Co3Cu2Ru2 (C2/m) | r2SCAN meta-GGA (remark: doubtful) | volume per atom 12.0 Å³ per atom
Hf2Ir4MgZn (I4/mmm) | GGA-PBEsol | volume per atom 15.4 Å³ per atom
CuSc6SeTe (P-62m) | r2SCAN meta-GGA | volume per atom 20.9 Å³ per atom
TaNbC2 (P-3m1), at 12 GPa | MACE-MPA-0 (machine-learned potential) | volume per atom 12.7 Å³ per atom
C6H10INO2 (P-1), 8 GPa | r2SCAN+D3(BJ) | volume per atom 7.6 Å³ per atom [measured: C6H10INO2 (P-1) at ambient pressure: volume = 10.57 Å³/atom (293 K, diffraction)]
Ag2SiTe3 (Imm2) | r2SCAN meta-GGA | volume per atom 30.5 Å³ per atom
AgAl4NiPtRu (Pmmm) | HSE12s | volume per atom 13.6 Å³ per atom
Ta7Si (I4/mmm) | r2SCAN meta-GGA | volume per atom 17.5 Å³ per atom
NpS2 (P4/nmm) | GGA-PBEsol | volume per atom 18.4 Å³ per atom
KTe (dipotassium ditelluride) (Pbam) | GGA-PBEsol | volume per atom 34.2 Å³ per atom [measured: KTe (P63/mmc): volume = 42.70 Å³/atom (diffraction)]
FeGaIr2PdTi2Zn (I212121), [100] axis strained uniaxially by -2.4% | SevenNet-l3i5 (machine-learned potential) (remark: doubtful: it relaxed to a cell whose proportions differ from the given one's by over 8%) | volume per atom 14.2 Å³ per atom
AlCu2GaS2Se2 (C2) | r2SCAN meta-GGA | volume per atom 20.0 Å³ per atom
Se3Ta2 (P21/m), biaxial ε∥ = -0.75%, (100) plane | r2SCAN meta-GGA | volume per atom 20.1 Å³ per atom
CSi4 (Imm2), biaxial ε∥ = +3%, (001) plane | r2SCAN meta-GGA | volume per atom 16.2 Å³ per atom
AlIn5N7Y (R3m) | PET-OMAD-S (machine-learned potential) | volume per atom 12.2 Å³ per atom
Fr4HgP2 (R-3m) | r2SCAN+SOC | volume per atom 47.1 Å³ per atom
CaNiN (calcium nickel nitride) (P4/mmm), [001] axis strained uniaxially by -1.6% | MACE-MPA-0 (machine-learned potential) | volume per atom 14.7 Å³ per atom [measured: unstrained CaNiN (P42/mmc): volume = 14.98 Å³/atom (diffraction)]
C4H6Se4 (P21/c) | r2SCAN+D3(BJ) (remark: doubtful: the cell's symmetry or starting geometry may have kept it from a lower structure) | volume per atom 12.8 Å³ per atom
As4Cu2Sr3Zn2 (P-3m1), biaxial ε∥ = +2.4%, (0001) plane | r2SCAN meta-GGA | volume per atom 23.2 Å³ per atom
Ni2Al3 (I4/mmm), +2.4% uniaxial strain along [100] | N12 | volume per atom 12.3 Å³ per atom
Ag3Cu4Sn3 (P3m1), biaxial ε∥ = -4.5%, (0001) plane | GGA-PBEsol | volume per atom 17.7 Å³ per atom
Fe5Ge2 (C2/m), FM ordering | GGA-PBEsol | volume per atom 11.8 Å³ per atom
InMgNiPt (F-43m), 2 GPa | PET-OMat-S (machine-learned potential) | volume per atom 15.8 Å³ per atom
SrNiO3 (strontium nickelate) (P63mc) | AM05 | volume per atom 11.9 Å³ per atom
GeMoSi2Ti4 (Imm2), biaxial ε∥ = +1.2%, (001) plane | GGA-PBEsol | volume per atom 14.9 Å³ per atom
Al2Ni3PdTi2 (P3m1), [1-100] axis strained uniaxially by -1% | EAM (force field) | volume per atom 15.5 Å³ per atom
La3Ru2Zn4 (C2/m) | r2SCAN+SOC | volume per atom 22.1 Å³ per atom
Pb3ZnSTe3 (R3m) | GGA-PBEsol | volume per atom 35.2 Å³ per atom
Cu3InSrTe4 (Ama2) | GGA-PBEsol | volume per atom 26.9 Å³ per atom
O4PdPtRb2 (Amm2), biaxial ε∥ = +1.2%, (100) plane | r2SCAN meta-GGA | volume per atom 22.0 Å³ per atom
Ga2S3 (gallium(III) sulfide) (R-3m), 1.5 GPa | r2SCAN+D3(BJ) | volume per atom 18.1 Å³ per atom [measured: Ga2S3 (Cc) at ambient pressure: volume = 21.34 Å³/atom (294 K, diffraction)]
Mg2Rh2Sn (P-3m1) | r2SCAN meta-GGA | volume per atom 18.4 Å³ per atom